Computed values

V₂SiO₄ (Pnma, #62), at 600 kelvin by r2SCAN+U => lattice thermal conductivity (a) 7.1 W/(m K), lattice thermal conductivity (b) 8.8 W/(m K), lattice thermal conductivity (c) 11 W/(m K)
Ca3Si2As4 (C2/c), at 300 K by r2SCAN => lattice thermal conductivity (a) 4.6 W/(m K), lattice thermal conductivity (b) 3.8 W/(m K), lattice thermal conductivity (c) 4.6 W/(m K)
CaMn(CO3)2 (R-3), at 600 K by r2SCAN+U => lattice thermal conductivity 2.4 W/(m K), isotopically pure lattice thermal conductivity 2.4 W/(m K), lattice thermal conductivity in 100 nm grains 2.2 W/(m K), lattice thermal diffusivity 0.79 mm²/s, isochoric heat capacity 3.06 MJ/(m³ K), heat capacity weighted anharmonic linewidth percent of frequency 5.7
BGGSe (BaGa₂GeSe₆) (P1, #1), at 300 kelvin by r2SCAN+rVV10 => lattice thermal conductivity (a) 0.78 W/(m K), lattice thermal conductivity (b) 0.81 W/(m K), lattice thermal conductivity (c) 0.75 W/(m K); vs measured: BaGa2GeSe6 (R3): thermal conductivity 0.63 W/(m K) (in the basal plane, 298 K), thermal conductivity 0.76 W/(m K) (along c, 298 K)
Ba₃Ta₂VO₉ (P3̄m1, #164), at 300 kelvin by r2SCAN+U => lattice thermal conductivity 7.2 W/(m K), isotopically pure lattice thermal conductivity 7.3 W/(m K), lattice thermal conductivity in 100 nm grains 4.8 W/(m K), lattice thermal diffusivity 2.9 mm²/s, isochoric heat capacity 2.45 MJ/(m³ K), heat capacity weighted anharmonic linewidth percent of frequency 1.3
CsAu₃Se₂ (P3̄m1, #164), at 300 kelvin by r2SCAN+rVV10 => lattice thermal conductivity (a) 0.52 W/(m K), lattice thermal conductivity (b) 0.52 W/(m K), lattice thermal conductivity (c) 0.39 W/(m K)
gadolinium aluminum borate (GdAl₃(BO₃)₄) (R32, #155), at 300 kelvin by r2SCAN => lattice thermal conductivity 10 W/(m K), isotopically pure lattice thermal conductivity 11 W/(m K), lattice thermal conductivity in 100 nm grains 7.8 W/(m K), lattice thermal diffusivity 3.9 mm²/s, isochoric heat capacity 2.68 MJ/(m³ K), heat capacity weighted anharmonic linewidth percent of frequency 1.0
MnCrF₄ (P2₁/c, #14), at 300 kelvin by r2SCAN+U => lattice thermal conductivity (a) 4.5 W/(m K), lattice thermal conductivity (b) 3.0 W/(m K), lattice thermal conductivity (c) 2.8 W/(m K)
SnSeS (C2/m, #12), at 300 kelvin by r2SCAN+rVV10 => lattice thermal conductivity (a) 1.8 W/(m K), lattice thermal conductivity (b) 12 W/(m K), lattice thermal conductivity (c) 12 W/(m K)
ordered In₀.₅Al₀.₅P (P4̄m2, #115), at 300 kelvin by r2SCAN => lattice thermal conductivity 38 W/(m K), isotopically pure lattice thermal conductivity 38 W/(m K), lattice thermal conductivity in 100 nm grains 14 W/(m K), lattice thermal diffusivity 24 mm²/s, isochoric heat capacity 1.56 MJ/(m³ K), heat capacity weighted anharmonic linewidth percent of frequency 0.54
SrV₂O₅ (Pmmn, #59), at 600 kelvin by r2SCAN+U => lattice thermal conductivity 3.8 W/(m K), isotopically pure lattice thermal conductivity 3.8 W/(m K), lattice thermal conductivity in 100 nm grains 3.1 W/(m K), lattice thermal diffusivity 1.3 mm²/s, isochoric heat capacity 2.84 MJ/(m³ K), heat capacity weighted anharmonic linewidth percent of frequency 3.3
NiPtO₄ (Cmmm, #65), at 300 kelvin by r2SCAN+U => lattice thermal conductivity 37 W/(m K), isotopically pure lattice thermal conductivity 37 W/(m K), lattice thermal conductivity in 100 nm grains 21 W/(m K), lattice thermal diffusivity 13 mm²/s, isochoric heat capacity 2.91 MJ/(m³ K), heat capacity weighted anharmonic linewidth percent of frequency 0.71
Co3S4 (Fd-3m), at 600 K by r2SCAN => lattice thermal conductivity 16 W/(m K), isotopically pure lattice thermal conductivity 16 W/(m K), lattice thermal conductivity in 100 nm grains 8.7 W/(m K), lattice thermal diffusivity 6.0 mm²/s, isochoric heat capacity 2.65 MJ/(m³ K), heat capacity weighted anharmonic linewidth percent of frequency 0.94
Ca₂TeO₅ (C2/c, #15), at 300 kelvin by r2SCAN => lattice thermal conductivity 4.4 W/(m K), isotopically pure lattice thermal conductivity 4.4 W/(m K), lattice thermal conductivity in 100 nm grains 3.3 W/(m K), lattice thermal diffusivity 1.8 mm²/s, isochoric heat capacity 2.47 MJ/(m³ K), heat capacity weighted anharmonic linewidth percent of frequency 2.3
Ba2ZnS3 (Pnma), at 300 K by r2SCAN+rVV10 => lattice thermal conductivity (a) 2.2 W/(m K), lattice thermal conductivity (b) 2.6 W/(m K), lattice thermal conductivity (c) 1.9 W/(m K)
CaZnCoF₆ (P3̄1c, #163), at 300 kelvin by r2SCAN+U => lattice thermal conductivity 5.3 W/(m K), isotopically pure lattice thermal conductivity 5.3 W/(m K), lattice thermal conductivity in 100 nm grains 4.0 W/(m K), lattice thermal diffusivity 1.9 mm²/s, isochoric heat capacity 2.76 MJ/(m³ K), heat capacity weighted anharmonic linewidth percent of frequency 2.7
delta-germanium disulfide, at 600 kelvin by r2SCAN+rVV10 => lattice thermal conductivity 1.0 W/(m K), isotopically pure lattice thermal conductivity 1.0 W/(m K), lattice thermal conductivity in 100 nm grains 0.87 W/(m K), lattice thermal diffusivity 0.61 mm²/s, isochoric heat capacity 1.67 MJ/(m³ K), heat capacity weighted anharmonic linewidth percent of frequency 2.2
In₂AlAs₃ (I4̄m2, #119), at 300 kelvin by r2SCAN+rVV10 => lattice thermal conductivity (a) 20 W/(m K), lattice thermal conductivity (b) 20 W/(m K), lattice thermal conductivity (c) 13 W/(m K)
Ca₂ZnP₂ (Cmc2₁, #36), at 600 kelvin by r2SCAN => lattice thermal conductivity (a) 2.1 W/(m K), lattice thermal conductivity (b) 1.1 W/(m K), lattice thermal conductivity (c) 1.5 W/(m K)
RbNdTe₄ (P4/nbm, #125), at 300 kelvin by r2SCAN+rVV10 => lattice thermal conductivity 1.3 W/(m K), isotopically pure lattice thermal conductivity 1.3 W/(m K), lattice thermal conductivity in 100 nm grains 0.97 W/(m K), lattice thermal diffusivity 1.1 mm²/s, isochoric heat capacity 1.12 MJ/(m³ K), heat capacity weighted anharmonic linewidth percent of frequency 2.4
BaHfSi3O9 (P-6c2), at 600 K by r2SCAN => lattice thermal conductivity 1.6 W/(m K), isotopically pure lattice thermal conductivity 1.6 W/(m K), lattice thermal conductivity in 100 nm grains 1.4 W/(m K), lattice thermal diffusivity 0.62 mm²/s, isochoric heat capacity 2.54 MJ/(m³ K), heat capacity weighted anharmonic linewidth percent of frequency 4.0
ordered Mg₂Sn₀.₅Ge₀.₅ (R3̄m, #166), at 600 kelvin by r2SCAN => lattice thermal conductivity 2.8 W/(m K), isotopically pure lattice thermal conductivity 2.9 W/(m K), lattice thermal conductivity in 100 nm grains 2.3 W/(m K), lattice thermal diffusivity 1.7 mm²/s, isochoric heat capacity 1.72 MJ/(m³ K), heat capacity weighted anharmonic linewidth percent of frequency 3.0
gamma-erbium disilicate, at 300 kelvin by r2SCAN => lattice thermal conductivity 6.1 W/(m K), isotopically pure lattice thermal conductivity 6.1 W/(m K), lattice thermal conductivity in 100 nm grains 3.8 W/(m K), lattice thermal diffusivity 2.7 mm²/s, isochoric heat capacity 2.26 MJ/(m³ K), heat capacity weighted anharmonic linewidth percent of frequency 1.7; vs measured: Er2Si2O7 (C2/m): thermal conductivity 4.6 W/(m K) (polycrystal, 295 K, steady-state thermoreflectance)
scandium dioxide (ScO₂) (C2/m, #12), at 600 kelvin by r2SCAN => lattice thermal conductivity (a) 12 W/(m K), lattice thermal conductivity (b) 11 W/(m K), lattice thermal conductivity (c) 10 W/(m K)